Computed values

Task: estimate the LAK result for MgAlIn2 in I-4m2, #119.
Answer: V/N 22.6 Å³/atom

Task: estimate the optB88-vdW result for ScV2B6 in P6/mmm.
Answer: V/N 8.5 Å³/atom

Q: What does r2SCAN give for SrMg4 in I4/m, #87?
A: The V/N is 28.1 Å³/atom.
In experiments on SrMg4 (P63/mmc), the volume is 30.15 Å³/atom (diffraction).

Q: What does LDA give for LaPtSbO6 in P312, #149 ((0001) in-plane biaxial strain of -0.8%)?
A: The V/N is 13.3 Å³/atom.

Q: What does LDA give for NbPt in P2/m, #10?
A: The V/N is 15.6 Å³/atom.

Q: What does HISS give for ilmenite-type ZnTiO3 in R-3?
A: The V/N is 10.2 Å³/atom.

Task: estimate the vdW-DF3-opt1 result for Ca3Zn in Pm-3m, #221.
Answer: V/N 30.2 Å³/atom

Task: estimate the PBEsol result for Zr4InO2Se in P-6m2, #187.
Answer: V/N 16.4 Å³/atom

Task: estimate the PET-OMAD-S (machine-learned potential) result for Ti3Mo5 in P-4m2, #115.
Answer: V/N 15.3 Å³/atom

Task: estimate the HSE06 result for ScGeO in P4/nmm, #129.
Answer: V/N 14.2 Å³/atom

Q: What does PET-OMat-S (machine-learned potential) give for Pt6AuAs in Fm-3m, #225?
A: The V/N is 16.0 Å³/atom.

Task: estimate the MS1 result for SrPdO3 in P63mc.
Answer: V/N 14.3 Å³/atom

Q: What does PBEsol give for Li2TiN2 in P-3m1, #164?
A: The V/N is 8.7 Å³/atom.

Q: What does r2SCAN give for MgCrBr6 in R-3, #148?
A: The V/N is 26.1 Å³/atom.

Q: What does HSE06 give for Nb8Au in I4/mmm, #139?
A: The V/N is 17.8 Å³/atom.

Task: estimate the rVV10 result for sodium fluoride in I4/mmm, #139 (remark: doubtful: two programs disagree under rVV10).
Answer: V/N 16.2 Å³/atom
Measurements on NaF (Fm-3m) find a volume of 12.49 Å³/atom (341 K, diffraction).

Task: estimate the PBEsol result for Mg4S2SeTe in R3m, #160.
Answer: V/N 25.9 Å³/atom

Task: estimate the HSE06 result for gallium nitride ((10-10) in-plane biaxial strain of +1%).
Answer: V/N 11.5 Å³/atom
Measurements on unstrained GaN (P63mc) find a volume of 11.52 Å³/atom (diffraction).

Q: What does PET-OMat-S (machine-learned potential) give for PtAl4Si in P4/mmm?
A: The V/N is 17.7 Å³/atom.

Task: estimate the PBEsol result for NbMo2 in Fd-3m, #227.
Answer: V/N 16.7 Å³/atom

Task: estimate the HSE06 result for Pb3Sn2S2Se3 in R3m, #160 ((11-20) in-plane biaxial strain of -1.5%).
Answer: V/N 27.0 Å³/atom

Q: What does PBEsol give for Al3AsSb2 in I-4m2, #119 ((001) in-plane biaxial strain of -1.2%)?
A: The V/N is 26.6 Å³/atom.

Q: What does PET-OMAD-S (machine-learned potential) give for strontium peroxide in C2/c, #15 (at p = 2.5 GPa)?
A: The V/N is 14.2 Å³/atom.
Measurements on SrO2 (I4/mmm) at ambient pressure find a volume of 13.76 Å³/atom (diffraction).

Q: What does PET-OMAD-S (machine-learned potential) give for Al4NAs2Sb in I-4, #82?
A: The V/N is 20.1 Å³/atom.